Calculated properties

Ge [Ia-3], at 2 GPa
functional: Tersoff (force field)
remark: without LO-TO splitting
maximum zone-center phonon frequency (no LO-TO splitting): 307 cm⁻¹
measured: Ge (diamond, Fd-3m) at ambient pressure: highest zone-centre phonon = 300.7 cm⁻¹ (single crystal, 298 K, Raman scattering)

InGaPAs [R3m]
functional: PET-OMat-S (machine-learned potential)
remark: without LO-TO splitting
maximum zone-center phonon frequency (no LO-TO splitting): 304 cm⁻¹

monoclinic Co1 Cu1 Ni2 [C2/m]
functional: PET-OMat-S (machine-learned potential)
remark: without LO-TO splitting
maximum zone-center phonon frequency (no LO-TO splitting): 290 cm⁻¹

WZ GaAs, +1.5% biaxial strain in (0001), no Poisson relaxation
functional: PET-OMAD-S (machine-learned potential)
remark: without LO-TO splitting
maximum zone-center phonon frequency (no LO-TO splitting): 244 cm⁻¹
measured: GaAs (P63mc): highest zone-centre phonon = 267 cm⁻¹ (nanostructure, Raman scattering at room temperature)

rhombohedral KAsF₆, uniaxially strained by -1.5% along [112̄0]
functional: GGA-PBE
remark: without LO-TO splitting
maximum zone-center phonon frequency (no LO-TO splitting): 642 cm⁻¹
measured: unstrained KAsF6 (R-3): highest zone-centre phonon = 703 cm⁻¹ (powder, infrared absorption)

triclinic As12 Cr1 Ir2 La1 Mn1 [P1̄]
functional: SevenNet-0 (machine-learned potential)
remark: without LO-TO splitting
maximum zone-center phonon frequency (no LO-TO splitting): 254 cm⁻¹

rhombohedral Al7 As2 Sb5 [R3m]
functional: PET-MAD-S 1.6 (machine-learned potential)
remark: without LO-TO splitting
maximum zone-center phonon frequency (no LO-TO splitting): 358 cm⁻¹

half-Heusler TiNiGe [F4̄3m]
functional: MACE-MPA-0+D3(BJ) (machine-learned potential)
remark: without LO-TO splitting
maximum zone-center phonon frequency (no LO-TO splitting): 251 cm⁻¹

β-tin Si, uniaxial ε_[110] = +2.4%, ε⊥ = 0
functional: r2SCAN meta-GGA
remark: without LO-TO splitting
maximum zone-center phonon frequency (no LO-TO splitting): 302 cm⁻¹
measured: unstrained Si (diamond cubic, Fd-3m): highest zone-centre phonon = 520 cm⁻¹ (single crystal, micro-Raman)

orthorhombic Al3 As1 P2 [Pmm2], shear strain of +2.4% between the [001] and [100] directions
functional: GFN1-xTB (tight binding)
remark: without LO-TO splitting
maximum zone-center phonon frequency (no LO-TO splitting): 417 cm⁻¹

orthorhombic ordered Sn₀.₁Ge₀.₉ [Imm2]
functional: PBE+D3
remark: without LO-TO splitting
maximum zone-center phonon frequency (no LO-TO splitting): 267 cm⁻¹

trigonal Li2 N2 Sn1 [P3̄m1], shear strain of +3.38% between the [0001] and [11̄00] directions
functional: GGA-PBEsol
remark: without LO-TO splitting
maximum zone-center phonon frequency (no LO-TO splitting): 578 cm⁻¹